Computed values

r²SCAN run on Ca-Mg-Zn compound Ca2Mg6Zn3 in #189 finished: V/N = 24.2 Å3/atom
r²SCAN+rVV10 run on C7H11ClN2OS in #5 finished: V/N = 10.1 Å3/atom [experiment: volume = 10.41 Å³/atom (173 K, diffraction)]
r²SCAN+U+rVV10 run on rubidium copper iron bromide (RbCuFe2Br8) in #12 finished: V/N = 31.1 Å3/atom
r²SCAN+U+rVV10 run on potassium lithium cobalt chloride (KLiCoCl4) in #11 finished: V/N = 24.2 Å3/atom
r²SCAN run on EuSiTeO6 in #149 finished: V/N = 12.7 Å3/atom
r²SCAN run on calcium rhodium zinc germanide (CaRhZnGe2) in #119 finished: V/N = 18.1 Å3/atom
r²SCAN run on Au5GaAl in Imma finished: V/N = 18.6 Å3/atom
r²SCAN+rVV10 run on NaLi2BiBr6 in R3 finished: V/N = 27.4 Å3/atom
r²SCAN+rVV10 run on sodium silver thorium selenide (Na2Ag2ThSe4) in #12 finished: V/N = 24.7 Å3/atom
r²SCAN run on SrInGa in Imm2 finished: V/N = 26.7 Å3/atom
r²SCAN+U+rVV10 run on potassium manganese plutonium bromide (KMnPuBr6) in #163 finished: V/N = 34.2 Å3/atom
r²SCAN run on NaUP3O11 in P21/c finished: V/N = 14.0 Å3/atom
r²SCAN run on Sr2Pt2Au in Immm finished: V/N = 23.8 Å3/atom
r²SCAN+U run on calcium nickel fluoride (CaNiF4) in #15 finished: V/N = 13.9 Å3/atom
r²SCAN run on calcium gold germanide (Ca4AuGe3) in #25 finished: V/N = 25.1 Å3/atom
r²SCAN+rVV10 run on BaYAgTe2Se in C2/m finished: V/N = 30.5 Å3/atom
r²SCAN+rVV10 run on CsZnSbSe3 in P21/m finished: V/N = 31.9 Å3/atom
r²SCAN run on Ni-Ir compound NiIr3 in #12 finished: V/N = 13.5 Å3/atom
r²SCAN run on Sc2ZrNi4Si4 in Immm finished: V/N = 14.0 Å3/atom
r²SCAN run on Y-Ta-Ir-Al compound YTaIr2Al in #119 finished: V/N = 19.1 Å3/atom
r²SCAN run on Cu-Ag-Zn compound CuAgZn6 in #25 finished: V/N = 14.0 Å3/atom
r²SCAN run on Nb-Fe-Al compound NbFe6Al6 in #71 finished: V/N = 13.4 Å3/atom
r²SCAN+rVV10 run on thallium calcium cerium selenide (Tl3Ca2CeSe6) in #12 finished: V/N = 28.5 Å3/atom
r²SCAN run on Cr4ZnGeN2 in #187 finished: V/N = 11.7 Å3/atom
r²SCAN+U run on strontium iron tin oxide (Sr2FeSnO6) in #123 finished: V/N = 12.5 Å3/atom
r²SCAN run on Ta-Ru compound Ta3Ru2 in #123 finished: V/N = 16.2 Å3/atom
r²SCAN+rVV10 run on Fr2VTeSe2 in #12 finished: V/N = 40.4 Å3/atom
r²SCAN run on strontium actinium tantalum oxide (Sr2AcTaO6) in #14 finished: V/N = 15.6 Å3/atom
r²SCAN+rVV10 run on SiCl3F in #62 finished: V/N = 26.1 Å3/atom
r²SCAN run on Y2Ir4ZnGe3 in P-4m2 finished: V/N = 17.6 Å3/atom
r²SCAN run on hexagonal rubidium hexafluorogermanate in #186 finished: V/N = 16.3 Å3/atom [experiment: volume = 16.35 Å³/atom (diffraction)]
r²SCAN+U run on alpha-PbNi(SeO3)2 finished: V/N = 13.8 Å3/atom [experiment: volume = 13.62 Å³/atom (293 K, diffraction)]